Simulation summary

Task: estimate the r2SCAN+SOC result for Y₂B₃C [Imm2].
Answer: volume per atom 11.3 Å³ per atom

Task: estimate the SevenNet-0 (machine-learned potential) result for ZnRh₂Ir [I4/mmm] (remark: doubtful: it relaxed to a cell whose proportions differ from the given one's by over 8%).
Answer: volume per atom 14.3 Å³ per atom

Q: What does HSE06 hybrid DFT give for NaRbS [P4/nmm]?
A: The volume per atom is 28.0 Å³ per atom.
Experiment gives it a volume of 27.78 Å³/atom (diffraction).

Task: estimate the MACE-MPA-0 (machine-learned potential) result for Ta₂As₃P [P1].
Answer: volume per atom 17.6 Å³ per atom

Task: estimate the r2SCAN+SOC result for V₂ZrC [P6₃/mmc].
Answer: volume per atom 13.8 Å³ per atom

Task: estimate the rev-vdW-DF2 result for Rb2NaRhF6 [Fm-3m].
Answer: volume per atom 15.5 Å³ per atom
As measured, Rb2NaRhF6 (Fm-3m) has a volume of 15.31 Å³/atom (diffraction).

Task: estimate the HISS+SOC result for Sn₂Ni₃Cu₃ [Fmmm] (-3% biaxial strain parallel to (100)).
Answer: volume per atom 13.1 Å³ per atom

Q: What does PET-OMat-S (machine-learned potential) give for ScNaSSe [P3m1]?
A: The volume per atom is 24.2 Å³ per atom.

Task: estimate the DFT (PBEsol) result for V₂Ca₂O₇ [C2/m].
Answer: volume per atom 14.6 Å³ per atom

Task: estimate the SevenNet-0 (machine-learned potential) result for MoWNbTa [P4mm].
Answer: volume per atom 17.0 Å³ per atom

Task: estimate the r2SCAN meta-GGA result for TiTa4 [R-3m] (-1.2% biaxial strain in the (0001) plane).
Answer: volume per atom 17.6 Å³ per atom

Task: estimate the DFT (PBEsol) result for Sn₂CaBaO₆ [Imm2].
Answer: volume per atom 13.3 Å³ per atom

Task: estimate the MACE-MPA-0 (machine-learned potential) result for BaSb₂O₆ [P4/mmm].
Answer: volume per atom 14.7 Å³ per atom
As measured, BaSb2O6 (P-31m) has a volume of 15.59 Å³/atom (294 K, diffraction).

Task: estimate the GFN1-xTB (tight binding) result for MoWS₄ [Amm2] (remark: doubtful: it relaxed to a cell whose proportions differ from the given one's by over 8%).
Answer: volume per atom 17.4 Å³ per atom

Task: estimate the vdW-DF3-opt2 result for AlGeTe₃ [P3̄1m].
Answer: volume per atom 29.8 Å³ per atom

Task: estimate the HISS+SOC result for Cd4STe3 [Amm2].
Answer: volume per atom 32.1 Å³ per atom

Q: What does PBEsol+U give for HgCd₂BeSe₄ [Pmm2]?
A: The volume per atom is 25.1 Å³ per atom.

Q: What does PET-OMat-S (machine-learned potential) give for vacancy-ordered double perovskite PtCs₂Cl₆ [Fm3̄m] (external pressure of 4 GPa)?
A: The volume per atom is 26.3 Å³ per atom.
Experimentally, PtCs2Cl6 (Fm-3m) at ambient pressure has a volume of 29.35 Å³/atom (diffraction).

Task: estimate the EAM (force field) result for CuPt₃ [P4/mmm].
Answer: volume per atom 14.0 Å³ per atom

Task: estimate the rev-vdW-DF2 result for HfSrF₆ [Fm3̄m] (initial space group: Fm-3m).
Answer: volume per atom 21.8 Å³ per atom
Measurements on HfSrF6 (P21/c) find a volume of 15.94 Å³/atom (293 K, diffraction).

Task: estimate the r2SCAN+D3(BJ)-ATM result for Ti₅ZrTe₄ [Cmmm].
Answer: volume per atom 22.5 Å³ per atom

Q: What does SCAN give for VCsN₂ [Fd3̄m]?
A: The volume per atom is 18.1 Å³ per atom.

Task: estimate the SevenNet-l3i5 (machine-learned potential) result for ScAlN₂ [C2/m] (-1.5% biaxial strain parallel to (100)).
Answer: volume per atom 9.9 Å³ per atom

Task: estimate the DFT (PBEsol) result for Zr₂N₂Te [P6₃/mmc].
Answer: volume per atom 16.3 Å³ per atom

Q: What does PET-MAD-S 1.6 (machine-learned potential) give for YSF [Pnma] (-3% biaxial strain parallel to (001))?
A: The volume per atom is 19.5 Å³ per atom.
In experiments on unstrained YSF (P63/mmc), the volume is 19.75 Å³/atom (diffraction).

Task: estimate the DFT-LDA result for ZnAgCaSi₂ [I4̄m2] (+1.5% biaxial strain parallel to (001)).
Answer: volume per atom 17.8 Å³ per atom

Task: estimate the DFT (PBEsol) result for Cd₃HgS₃Te [R3m].
Answer: volume per atom 27.0 Å³ per atom

Q: What does r2SCAN+rVV10 give for RhZrZn [P4/nmm]?
A: The volume per atom is 16.2 Å³ per atom.

Q: What does rMS-RPBEl give for Al₄P₃Sb [P3m1]?
A: The volume per atom is 23.0 Å³ per atom.

Q: What does DFT-LDA give for ZnY₅ [P4/mmm]?
A: The volume per atom is 26.6 Å³ per atom.

Task: estimate the DFT-LDA result for gamma-MoC (-1% biaxial strain parallel to (0001)).
Answer: volume per atom 9.9 Å³ per atom

Q: What does vdW-DF2 give for Ni₈Co [I4/mmm]?
A: The volume per atom is 11.7 Å³ per atom.